{"compound": "BeSrSbH", "space_group": "P3m1, #156", "system": "Bi_Sb, 1 out of 9", "method": "DSH", "theoretical maximum gap around the Fermi energy [eV]": 2.063, "theoretical electronic gap between occupied and empty levels [eV]": 2.063}
{"compound": "ilmenite-type calcium stannate", "method": "rVV10+U", "theoretical maximum gap around the Fermi energy [eV]": 3.059, "theoretical electronic gap between occupied and empty levels [eV]": 3.059, "experiment": "band gap 4.4 eV (powder, optical absorption)"}
{"compound": "Cs4ClI3", "space_group": "Cmmm", "method": "DD-RSH-CAM", "theoretical maximum gap around the Fermi energy [eV]": 6.651, "theoretical electronic gap between occupied and empty levels [eV]": 6.651}
{"compound": "NiTa2O6", "space_group": "P42/mnm", "system": "V substituting for Ni, 1 in 4", "method": "HISS", "theoretical maximum gap around the Fermi energy [eV]": 2.586, "theoretical electronic gap between occupied and empty levels [eV]": 2.091, "net spin magnetization integrated over the cell [Bohr magnetons]": 9, "largest atomic spin magnetic moment [Bohr magnetons]": 2.345}
{"compound": "Al2SrP2", "space_group": "P63/mmc, #194", "method": "r2SCAN50", "theoretical maximum gap around the Fermi energy [eV]": 2.628, "theoretical electronic gap between occupied and empty levels [eV]": 2.628}
{"compound": "cotunnite-type SnCl2", "space_group": "Pnma", "system": "Bi substituting for Sn, 12.5% Bi", "method": "LDA", "theoretical maximum gap around the Fermi energy [eV]": 1.651, "theoretical electronic gap between occupied and empty levels [eV]": 0.281, "experiment": "undoped SnCl2 (Pnma): band gap 3.9 eV"}
{"compound": "ZrLi2Rb2Te4", "space_group": "C2, #5", "method": "DD-RSH-CAM", "theoretical maximum gap around the Fermi energy [eV]": 3.164, "theoretical electronic gap between occupied and empty levels [eV]": 3.164}
{"compound": "rubidium hexatitanate", "space_group": "C2/m, #12", "system": "O_i[0], 42-atom simulation cell", "method": "GW (G₀W₀@r2SCAN)", "theoretical maximum gap around the Fermi energy [eV]": 4.631, "theoretical electronic gap between occupied and empty levels [eV]": 4.631}
{"compound": "InGa3As4", "space_group": "Pmm2", "system": "neutral As-on-In antisite, 32-atom cell", "method": "HISS", "theoretical maximum gap around the Fermi energy [eV]": 0.642, "theoretical electronic gap between occupied and empty levels [eV]": 0.642, "experiment": "In0.25Ga0.75As (alloy, F-43m): band gap 1.18 eV (film, strained on GaAs, optical measurement)"}
{"compound": "CZTS", "space_group": "I-42m, #121", "system": "Mo_Zn, 1 out of 5", "method": "HSE06", "remark": "doubtful: the moment doesn't fit the electron count, so bands are partly filled on this k-mesh", "theoretical maximum gap around the Fermi energy [eV]": 0.838, "theoretical electronic gap between occupied and empty levels [eV]": 0.000, "net spin magnetization integrated over the cell [Bohr magnetons]": 1.5, "largest atomic spin magnetic moment [Bohr magnetons]": 0.830}
{"compound": "CdGa2O4", "space_group": "P-42m", "method": "DSH", "theoretical maximum gap around the Fermi energy [eV]": 4.650, "theoretical electronic gap between occupied and empty levels [eV]": 4.650, "experiment": "CdGa2O4 (Fd-3m): band gap 3.5 eV (powder, diffuse reflectance)"}
{"compound": "ordered In0.375Ga0.625Se0.5S0.5", "space_group": "P3m1, #156", "method": "LDA", "theoretical maximum gap around the Fermi energy [eV]": 0.602, "theoretical electronic gap between occupied and empty levels [eV]": 0.602}
{"compound": "YSb7", "space_group": "Cm", "system": "middle pair", "method": "PBEsol0", "theoretical maximum gap around the Fermi energy [eV]": 0.675, "theoretical electronic gap between occupied and empty levels [eV]": 0.675}
{"compound": "4H-tin disulfide", "space_group": "P63mc, #186", "system": "Li_Sn, 1 out of 8", "method": "BLYP+SOC", "theoretical maximum gap around the Fermi energy [eV]": 0.635, "theoretical electronic gap between occupied and empty levels [eV]": 0.000, "experiment": "undoped SnS2 (4-layer polytype, P63mc): band gap 2.22 eV (optical absorption)"}
{"compound": "BeAs2", "space_group": "C2/c, #15", "system": "P_As (site 2 of 5), 1 out of 16", "method": "mBEEF", "theoretical maximum gap around the Fermi energy [eV]": 0.844, "theoretical electronic gap between occupied and empty levels [eV]": 0.844}
{"compound": "AlBr4", "space_group": "P-1, #2", "system": "Li_i[0], 30-atom simulation cell", "method": "HSE06+D3(BJ)", "remark": "doubtful", "theoretical maximum gap around the Fermi energy [eV]": 1.990}